Computed values

According to r²SCAN+rVV10, AlInSeS₂ (No. 169) has a calculated VBM–CBM gap of 2.41 eV.
At the r²SCAN level, NiCoLaAs₂ (No. 129) shows a calculated VBM–CBM gap of 0.00 eV.
At the r²SCAN0 level, MgBaO₂ (No. 152) shows a calculated VBM–CBM gap of 5.78 eV.
According to HSE06+D3, copper antimony disulphide (CuSbS₂) (No. 62) has a calculated VBM–CBM gap of 1.72 eV. As measured, CuSbS2 (Pnma) has an optical gap of 1.4 eV (taken as an indirect edge, at an unstated temperature, by diffuse reflectance, on a powder).
According to r²SCAN, TiZrN (No. 109) has a calculated VBM–CBM gap of 0.00 eV.
At the HSE level, MnSrS₂ (No. 62) shows a calculated VBM–CBM gap of 3.26 eV.
At the r²SCAN level, Rh₂Tb₅Te₂ (No. 64) (non-spin-polarized) (remark: 4f levels left out) shows a calculated VBM–CBM gap of 0.00 eV.
According to HSE, GaTiOF5 (P1) has a calculated VBM–CBM gap of 5.92 eV.